Computed values

## ZrCo3Si2 (space group P6/mmm), Si-site Ga, 1-in-12 replacement
r²SCAN results
density of states N(E) averaged over approximately E_F ± 0.4 eV: 0.564 states/eV per atom

## (11-20) InB2P2As surface (space group P3m1), t_film = 5.2 Å
r²SCAN results
electron affinity (EA): 4.43 eV

## Co2WSiGe (space group Cmcm)
WC results
ΔE_f: 0.06 eV atom⁻¹

## Mg3AgIn12 (space group P4/mmm), neutral In vacancy defect (site 1 of 5), 32-atom cell, chemical potentials of the pure elements
GGA-PBEsol results
E_f: 0.55 eV

## Ag4Hg3Sn2Se9 (space group P1), Hg-site In (site 1 of 3), 1-in-6 replacement
HSE results
remark: doubtful: it includes the strain energy of another functional's geometry
substitution energy: -1.06 eV

## (11-20) ordered Hf0.5Ti0.5Ni surface (space group R-3m), t_film = 4.1 Å
MGGAC results
density of states N(E) averaged over approximately E_F ± 0.2 eV: 1.043 states/eV per atom

## HfPdZn4 (space group P4/mmm)
PET-OMAD-S (machine-learned potential) results
wavenumber of the lowest-lying optical phonon at the Brillouin zone centre (negative if imaginary): 76.21 1/cm

## (11-20) LiBaInCl6 surface (space group P312), t_film = 9.9 Å
GGA-PBEsol results
ionisation energy: 7.26 eV

## Hf5Fe2Au (space group I4/mcm), neutral Fe vacancy, 32-atom cell, from the pure elements
GGA-PBEsol results
E_f: 1.80 eV

## ZrTiNi2Ge2 (space group R3m)
MACE-MPA-0 (machine-learned potential) results
stiffness matrix element C44: 62.53 GPa
VRH Poisson's ratio: 0.295
v_L (polycrystal): 5.802 km s⁻¹
transverse acoustic velocity v_T in polycrystalline form: 3.127 km s⁻¹
elastic Debye temperature θ_D: 411.4 K

## Fe2PtNi5 (space group Cmmm), Fe-site Ru, Ru doping level: 25%
r²SCAN results
density of states N(E) averaged over approximately E_F ± 0.4 eV: 0.631 states/eV per atom
near-E_F spin polarization: -52.89 %
total spin magnetic moment of the cell: 19.7 μ_B
largest local magnetic moment (spin contribution): 3.387 μ_B

## La2Ir4Sn3Sb (space group C222), La-site Ba, 1-in-6 replacement
vdW-DF-cx results
remark: doubtful: it includes the strain energy of another functional's geometry
substitution energy: 0.60 eV

## VPt6Pd (space group P4/mmm)
r2SCAN+rVV10 results
density of states N(E) averaged over approximately E_F ± 0.4 eV: 1.007 states/eV per atom

## antiferrodistortive SrTiO3, O-site N (6-fold site), 1-in-24 replacement
vdW-DF-cx results
theoretical max. energy gap near E_F: 1.424 eV
theoretical energy gap between occupied and unoccupied states: 0.000 eV
measured: undoped SrTiO3 (perovskite, I4/mcm): band gap = 3.26 eV (single crystal, 3 K, optical absorption)

## MgAg2GeO4 (space group I-4)
HISS results
theoretical max. energy gap near E_F: 2.869 eV
theoretical energy gap between occupied and unoccupied states: 2.869 eV

## Ti7Mn2 (space group C2/m)
SevenNet-0 (machine-learned potential) results
compression modulus: 102 GPa

## MgNbRuNi (space group F-43m)
LDA (VWN) results
theoretical E_gap: 0.00 eV

## BeCd4SSe4 (space group R3m)
GGA-PBEsol results
harmonic mean of the directional hole effective masses: 0.238 mₑ

## VIr2Zn (space group P4/mmm)
PET-OMAD-S (machine-learned potential) results
VRH shear modulus G: 93.10 GPa
modulus of elasticity (Hill average): 247.0 GPa
stiffness matrix element C11: 377.7 GPa
stiffness matrix element C12: 140.7 GPa
stiffness matrix element C13: 206.9 GPa
stiffness matrix element C33: 278.2 GPa

## RbCuMnTeS (space group C2221)
HSEsol results
remark: not the ground state
theoretical E_gap: 2.00 eV

## SnPt2S2Se4 (space group P3m1)
HSE12 results
theoretical max. energy gap near E_F: 0.395 eV
theoretical energy gap between occupied and unoccupied states: 0.395 eV

## SnPt3S4Se4 (space group P-3m1), Se-site Cl (next to 3 Pt), Cl doping level: 6.25%
LDA results
theoretical max. energy gap near E_F: 0.315 eV
theoretical energy gap between occupied and unoccupied states: 0.000 eV

## Zr2AgSe4 (space group I41/amd), Ag-site Li, 1-in-4 replacement
HSE results
substitution energy: -1.89 eV

## Mo3VSe7Te (space group Cm), sheet, 1 layer
rVV10 results
remark: doubtful
vacuum work function: 5.51 eV